Computed values

rSCAN run on orthorhombic ordered Hf0.25Zr0.75O2 in #38, biaxially strained by +0.5% in the (010) plane (remark: doubtful) finished: hole effective mass mh* harmonically averaged over directions = 1.287 m0
r2SCAN meta-GGA run on tetragonal AuIn2Bi2 in #107 finished: electronic DOS in a window of about ±0.2 eV centered on the Fermi energy = 0.506 states/eV per atom
HSE06@PBE run on tungsten disulphide, isolated sheet finished: computed band-gap energy = 2.32 eV
DFT (PBE) run on tetragonal Ru3Rh2Al5 in #123, biaxially strained by -2% in the (100) plane (remark: doubtful: the k-mesh, or the interpolation on it, may be too coarse) finished: D(EF) = 0.556 states/eV per atom
rev-vdW-DF2 run on NbHfSe2Te2 in P2/m finished: computed band-gap energy = 0.00 eV
optB88-vdW run on orthorhombic AgLiTa2S6 in #65 finished: electronic DOS in a window of about ±0.2 eV centered on the Fermi energy = 0.232 states/eV per atom
DFT (PBEsol) run on ZnGeN2 in P3m1 finished: relative energy vs. the P21/c polymorph = 115.4 meV/atom
DFT (PBEsol) run on monoclinic TaNb3V2C6 in #12, -0.8% [010] uniaxial strain finished: d_max from Nb to its first coordination shell = 2.263 Å, average transverse strain = 0.197 %
r2SCAN meta-GGA run on orthorhombic Ti2Ta2NbVC6 in #38, -1.5% [001] uniaxial strain finished: unit cell dimension a = 4.394 Å, cell parameter along the b axis = 4.408 Å, unit-cell parameter c = 12.95 Å, ρ = 8.921 g/cm^3, mean NN distance = 2.119 Å, shortest center-to-vertex distance in the Ta coordination polyhedron = 2.141 Å
DFT (PBE) run on tetragonal elemental bismuth in #129 finished: volume per atom = 35.1 Å³ per atom; vs lab value: Bi (R-3m): volume = 35.07 Å³/atom (78 K, diffraction)
PBE+D3(BJ) run on trigonal Al4TeSe2S in #156, -1.6% [1-100] uniaxial strain finished: volume per atom = 24.9 Å³ per atom
DFT (PBE) run on monoclinic RhPtCo3Al10 in #6 finished: electronic DOS in a window of about ±0.4 eV centered on the Fermi energy = 0.429 states/eV per atom
DFT (PBEsol) run on cubic CoNiAl in #216 finished: net spin moment = 0.53 μB per atom
DFT (PBEsol) run on ScInAl2O6 in R3, -1% biaxial strain in the (11-20) plane finished: frequency of the lowest Γ-point optical mode (negative values denote imaginary frequencies) = 168.2 cm^-1
DFT (PBEsol) run on orthorhombic PdNiSi2 in #31, biaxially strained by -3.6% in the (010) plane finished: unit cell dimension a = 3.275 Å, cell parameter along the b axis = 5.599 Å, unit-cell parameter c = 5.612 Å, ρ = 7.141 g/cm^3, mean NN distance = 2.312 Å, shortest center-to-vertex distance in the Ni coordination polyhedron = 2.286 Å
DFT (PBE) run on In5GaP6 in Cm finished: avg. NN distance at the P site (4 neighbors) = 2.549 Å
DFT (PBEsol) run on alpha-quartz germanium oxide in #154, +1.5% [1-100] uniaxial strain (remark: doubtful) finished: hole effective mass mh* harmonically averaged over directions = 5.902 m0
DFT-LDA run on tin monotelluride, isolated sheet finished: ionization potential = 4.24 eV
PW91 run on trigonal ordered Sn0.25Si0.75 in #156, (0001) in-plane biaxial strain of +1.6%, no out-of-plane cell relaxation finished: computed band-gap energy = 0.00 eV
EAM (force field) run on orthorhombic Fe2CoNi in #25, sheared by +1.2% between the [001] and [010] axes finished: strain energy = 0.020 meV/atom, shear stress = 0.111 GPa
r2SCAN+rVV10 run on orthorhombic Hf2NbN3 in #65 (remark: doubtful) finished: electronic DOS in a window of about ±0.4 eV centered on the Fermi energy = 0.354 states/eV per atom
rev-vdW-DF2 run on tetragonal MgCuO2 in #99, under 4 GPa finished: relative volume change = -9.093 %
PET-OMat-S (machine-learned potential) run on hexagonal Mg5Co9P7 in #174, +2% [0001] uniaxial strain finished: strain energy = 2.035 meV/atom, applied uniaxial stress (σ > 0 for tension) = 2.672 GPa
revTPSS run on rhombohedral LiMn3Fe2O8 in #160 finished: electronic DOS in a window of about ±0.4 eV centered on the Fermi energy = 0.470 states/eV per atom, spin polarization around the Fermi energy = -96.61 %, maximum site-projected spin moment = 3.511 μB